DFT results

compound	symmetry	system	functional	remark	result	lab value
Ca-Pd-Zn compound Ca2Pd3Zn	No. 166	neutral calcium-site vacancy, supercell size: 24 atoms, reference: pure elements	LAK	doubtful: it includes the strain energy of another functional's geometry	ΔEf 0.83 eV	-
Mg-Y-Pd-Sn compound MgYPd4Sn2	No. 12	-	SevenNet-0 (machine-learned potential)	-	atomic volume 18.5 Å3/atom	-
yttrium scandium indium nitride YScIn2N4	No. 65	neutral yttrium-site vacancy, supercell size: 32 atoms, reference: pure elements	r2SCAN+D3(BJ)-ATM	-	ΔEf 9.35 eV	-
AsBSi2 (110)	No. 122	t_film = 3.6 Å	PBEsol	-	ionization potential (IP) 4.83 eV	-
hexagonal GaTe	P63/mmc	-	HSE06+D3(BJ)	-	calculated largest Eg near the Fermi energy 0.601 eV; calculated occupied-unoccupied gap 0.601 eV	GaTe (P63/mmc): smallest direct gap 1.45 eV (film, optical transmission)
potassium copper antimonide K2CuSb	No. 63	-	r2SCAN	-	cell parameter a 10.53 Å; cell parameter along the b axis 7.927 Å; unit-cell edge length c 6.231 Å	-
silver copper oxide AgCu2O4	No. 15	zinc incorporated on the copper sublattice, substitution level 1/8	r2SCAN	-	energy of substitution -0.66 eV	-
Au-Ag-Cu compound Au5Ag2Cu	No. 139	-	r2SCAN	doubtful	electronic density of states near the Fermi level (within about 0.2 eV) 0.231 states/eV per atom	-
Ga3Al5N7As	Cm	neutral N vacancy (site 1 of 7), 32-atom cell	BLYP	-	electronic density of states near the Fermi level (within about 0.4 eV) 0.102 states/eV per atom	-
orthorhombic lanthanum cuprate	-	iron incorporated on the copper sublattice, substitution level 1/4	r2SCAN	-	electronic density of states near the Fermi level (within about 0.4 eV) 0.108 states/eV per atom; spin polarization P close to the Fermi level -19.14 %; total spin moment ms of the cell 3.585 μB; highest spin magnetic moment among all atomic sites 3.406 μB	-
Sc3Se2Si	No. 15	neutral hydrogen interstitial, 36-atom simulation cell	r2SCAN+D3(BJ)-ATM	-	electronic density of states near the Fermi level (within about 0.4 eV) 0.323 states/eV per atom	-
Rh3Pt	P63/mmc	neutral Rh-on-Pt antisite, 24-atom cell	r2SCAN	-	electronic density of states near the Fermi level (within about 0.4 eV) 1.760 states/eV per atom	-
tetragonal SZO	-	-	r2SCAN	-	atomic volume 14.0 Å3/atom	SrZrO3 (Pnma): volume 13.79 Å³/atom (diffraction)
RbNbCl6	R-3m	(11-20) surface, 9.6 Å film	HSE06	-	calculated smallest direct gap 3.451 eV	-
wadsleyite-type zinc silicate	-	lead incorporated on the zinc sublattice (site 3 of 3), substitution level 1/8	HSE06	-	calculated largest Eg near the Fermi energy 3.153 eV; calculated occupied-unoccupied gap 3.153 eV	undoped Zn2SiO4 (willemite, R-3): band gap 5.4 eV
Mo-Ir-Al compound MoIrAl	-	film with its surfaces parallel to the (001) planes, ~11 Å thick ({10-10} of the parent hexagonal lattice), outermost Al replaced by Cu	HISS	-	WF 5.44 eV	-
Pt-Ni-Cu compound PtNi2Cu5	No. 139	-	PBEsol	-	electronic density of states near the Fermi level (within about 0.2 eV) 0.771 states/eV per atom; VRH shear modulus G 67.52 GPa; Young's modulus (Voigt–Reuss–Hill average) 182.0 GPa; elastic stiffness c11 253.5 GPa; elastic stiffness c12 163.6 GPa; elastic stiffness c13 178.9 GPa	-
Hg3Mg2SSe4	No. 8	-	HSE06	-	median energy of optical excitations 5.040 eV	-
AsCa2Cs2P	No. 99	neutral cesium-site vacancy (next to 2 As, 4 Ca, 4 Cs and 4 P), supercell size: 48 atoms, reference: pure elements	LDA	doubtful: it includes the strain energy of another functional's geometry	ΔEf 2.51 eV	-
AgBGaNaO4	No. 82	-	PBEsol	-	electron effective mass 0.35 mₑ	-
potassium niobium oxide	No. 99	cobalt incorporated on the niobium sublattice, Co doping level: 25%	AM05	-	total spin moment ms of the cell 2 μB; highest spin magnetic moment among all atomic sites 1.054 μB	-
Pb2S3Sn2Te	No. 38	-	r2SCAN+rVV10+SOC	-	atomic volume 26.7 Å3/atom	-
L12 CrPt3 (311)	-	t_film = 4.7 Å	vdW-DF-cx	-	magnetic moment per atom 0.63 Bohr magnetons per atom	-
bismuth monobromide	No. 2	germanium incorporated on the bismuth sublattice (site 3 of 4), substitution level 1/16	LDA	doubtful: the moment doesn't fit the electron count, so bands are partly filled on this k-mesh	total spin moment ms of the cell 0.778 μB; highest spin magnetic moment among all atomic sites 0.394 μB	-